crystal & symmetry & system & theory & remark & result & lab value \\
\hline
Cs2LiSbI6 & Fm-3m, #225 & - & DFT-LDA & - & electron effective mass m* 0.33 m_0 & - \\
CaCdPb & P-62m, #189 & - & DFT (PBE) & doubtful & DOS within ~0.2 eV of EF 0.208 states/eV per atom & - \\
RbScCuN2 & P-4m2, #115 & - & DFT (PBE) & - & theoretical band gap Eg 0.0 eV & - \\
Cu3TaAs2I2 & Cmm2, #35 & - & DFT (PBE) & - & harmonic mean of the directional hole effective masses 0.508 m_0 & - \\
BaCuB2O5 & C2 & +4.5% biaxial strain in the (001) plane & DFT (PBE) & - & largest Cu–ligand distance in the first coordination shell 1.988 Å; out-of-plane strain normal to (001) -5.279 % & - \\
cubic perovskite strontium hafnium oxide & - & - & HSE06@PBE & - & theoretical band gap Eg 5.6 eV & band gap = 6.1 eV (cubic perovskite) \\
V5B2Si & I4/mcm, #140 & +1% biaxial strain in the (001) plane & DFT (r2SCAN) & - & lattice parameter a 5.815 Å; cell length c 10.65 Å; density 5.614 g/cm^3; ⟨dNN⟩ 2.190 Å; shortest V nearest-neighbour distance 2.233 Å; largest V–ligand distance in the first coordination shell 2.662 Å & unstrained V5B2Si (T2, I4/mcm): a = 5.81, c = 10.79 Å (X-ray powder diffraction) \\
CuPt-ordered InGaSb2 & - & -1.6% biaxial strain in the (0001) plane & PET-MAD-S 1.6 (machine-learned potential) & - & mean atomic volume 31 Å³/atom & - \\
SnGe4SSe4 & C2/m, #12 & +0.5% biaxial strain in the (001) plane & PET-OMAD-S (machine-learned potential) & - & E_strained − E_unstrained 0.354 meV/atom; direction-averaged in-plane stress σip (positive for tension) 0.495 GPa & - \\
GaInO3 & P63/mmc, #194 & - & DFT (r2SCAN) & - & electron effective mass m* 0.22 m_0 & - \\
BiAl3O6 & R3, #146 & - & DFT-LDA & - & electron effective mass m* 0.58 m_0 & - \\
copper & - & - & DFT (PBEsol) & - & lattice parameter a 3.572 Å; density 9.263 g/cm^3; ⟨dNN⟩ 2.526 Å & a = 3.61 Å (fcc, 298 K), density = 8900 kg/m³ (300 K) \\
MnWCoNi & Fmmm, #69 & -1.5% biaxial strain in the (001) plane & vdW-DF-cx & - & DOS(EF) 1.344 states/eV per atom & - \\
SiO2 & P3121 & +2.4% biaxial strain in the (0001) plane & DFT (r2SCAN) & without LO-TO splitting & highest phonon wavenumber at q = 0 (without LO–TO splitting) 1168 cm⁻¹ & unstrained SiO2 (P3221): highest zone-centre phonon = 1157 cm⁻¹ (1.5 K, infrared reflectivity fit) \\
HfPtS2Se2 & Pm, #6 & +2.25% shear strain between [010] and [100] & DFT (PBEsol) & - & theoretical band gap Eg 0.3 eV & - \\
Ni2CuSn & Pmm2, #25 & - & vdW-DF-cx & - & mean atomic volume 13 Å³/atom & Ni2CuSn (Fm-3m): volume = 13.05 Å³/atom (diffraction) \\
BaYMn2O5 & P4/mmm, #123 & +2.4% uniaxial strain along [001] & DFT (PBEsol) & not the ground state & magnetization M 0.9 μB per atom & unstrained BaYMn2O5 (P4/nmm): saturation moment per atom = 0.1056 μB (powder, magnetization) \\
Ir5Sn7 & I4mm, #107 & - & revTPSS & doubtful & DOS within ~0.4 eV of EF 0.360 states/eV per atom & - \\
CdTeMoO6 & - & nanosheet, +3% uniaxial strain in its plane, at right angles to a shortest lattice vector & DFT (r2SCAN) & - & theoretical band gap Eg 3.6 eV & - \\
SnSi4C5 & P3m1, #156 & - & DFT-LDA & - & theoretical band gap Eg 0.8 eV & - \\
WMoSe2Te2 & P3m1, #156 & +1% biaxial strain in the (0001) plane & optB88-vdW & - & theoretical direct band gap 0.946 eV & - \\
InGaNSb & P3m1, #156 & -3% biaxial strain in the (0001) plane, other dimensions held & DFT-LDA & - & theoretical band gap Eg 0.0 eV & - \\
Si5C3 & Pm, #6 & at 3 GPa & DFT (r2SCAN) & - & lattice parameter a 4.964 Å; lattice constant b 2.745 Å; cell length c 6.886 Å; density 3.202 g/cm^3; ⟨dNN⟩ 1.841 Å & - \\
AgSbPCl & Amm2, #38 & at 4.5 GPa & PBE+D3(BJ) & - & largest Sb–ligand distance in the first coordination shell 3.015 Å; ΔV/V0 -6.516 % & - \\